{"compound": "AlB3N4", "space_group": "P-6m2", "method": "PBEsol", "calculated band-gap energy [eV]": 2.3}
{"compound": "MnPtGa", "space_group": "P63/mmc", "system": "-0.8% biaxial strain in the (0001) plane", "method": "optB86b-vdW", "calculated band-gap energy [eV]": 0.0}
{"compound": "Al2NCl", "space_group": "#31", "method": "LDA", "calculated band-gap energy [eV]": 0.8}
{"compound": "Sn2CSe6", "space_group": "C222", "system": "at 1.5 GPa", "method": "PBE", "calculated band-gap energy [eV]": 0.0}
{"compound": "ZrTaCN", "space_group": "#123", "method": "WC", "calculated band-gap energy [eV]": 0.0}
{"compound": "ordered Sn0.5Ge0.5Se", "space_group": "#26", "method": "HSE06@PBE", "calculated band-gap energy [eV]": 1.1}
{"compound": "TaS2", "system": "sheet, -1.6% biaxial strain in its plane", "method": "PBE", "calculated band-gap energy [eV]": 0.0}
{"compound": "Na3LiAl4O8", "space_group": "#5", "method": "HSEsol", "calculated band-gap energy [eV]": 5.5}
{"compound": "MgB2ZrO6", "space_group": "R-3", "method": "HSE06@PBE", "calculated band-gap energy [eV]": 6.4}
{"compound": "sodium octafluoroprotactinate(V) (Na3PaF8)", "space_group": "#139", "system": "+1.2% uniaxial strain parallel to [001]", "method": "r²SCANh", "calculated band-gap energy [eV]": 6.0}
{"compound": "LiAl7", "space_group": "#187", "method": "r2SCAN", "calculated band-gap energy [eV]": 0.0}
{"compound": "Pb4S2SeTe", "space_group": "#10", "system": "(001)-plane biaxial strain: -1.5%", "method": "HSE06", "calculated band-gap energy [eV]": 0.3}
{"compound": "ordered Ge0.2Si0.8C", "space_group": "#119", "system": "+2.4% uniaxial strain parallel to [110]", "method": "r²SCAN+D3(BJ)", "calculated band-gap energy [eV]": 1.6}
{"compound": "WMoS2Se2", "space_group": "#156", "method": "PBE+D3(BJ)", "calculated band-gap energy [eV]": 0.7, "observed": "WMoS2Se2 (alloy, P63/mmc): optical gap = 1.74 eV (nanostructure, UV-Vis absorbance)"}
{"compound": "BiSb3Se4Te2", "space_group": "Pm", "system": "+3% biaxial strain in the (001) plane, other dimensions held", "method": "TPSS", "calculated band-gap energy [eV]": 0.4}
{"compound": "SnZnO2", "space_group": "#129", "method": "HSE06@PBE", "calculated band-gap energy [eV]": 1.9}
{"compound": "SrCaSi", "space_group": "#62", "system": "(001)-plane biaxial strain: +2%", "method": "PBEsol", "calculated band-gap energy [eV]": 0.4}
{"compound": "FeNi2O4", "space_group": "#227", "system": "(001)-plane biaxial strain: -2.25%", "method": "PBEsol", "remark": "doubtful", "calculated band-gap energy [eV]": 0.0}
{"compound": "Ge2SiN4", "space_group": "Cc", "system": "+1.2% biaxial strain in the (001) plane", "method": "HSE06@PBE", "calculated band-gap energy [eV]": 3.8}
{"compound": "Zr4VN5", "space_group": "#166", "method": "TPSS", "calculated band-gap energy [eV]": 0.0}
{"compound": "germanium-IV", "system": "at 4 GPa", "method": "GFN1-xTB (tight binding)", "calculated band-gap energy [eV]": 0.0}
{"compound": "WSSe", "space_group": "#187", "method": "GW (G0W0 from PBEsol)", "calculated band-gap energy [eV]": 1.2, "observed": "WSSe (P3m1): optical gap = 1.9 eV (film, 1 layer, 0 K, photoluminescence)"}
{"compound": "ordered LaCl1.5Br1.5", "space_group": "#6", "system": "shear strain of +5.4% between the [010] and [001] directions", "method": "GW (G0W0 from PBE)", "remark": "doubtful", "calculated band-gap energy [eV]": 7.6}
{"compound": "hexagonal diamond silicon", "space_group": "#194", "system": "(0001) plane strained biaxially by +4.5%, remaining dimensions unchanged", "method": "HSE06", "calculated band-gap energy [eV]": 1.0, "observed": "unstrained Si (4-layer polytype, P63/mmc): band gap = 1.2 eV (optical transmission)"}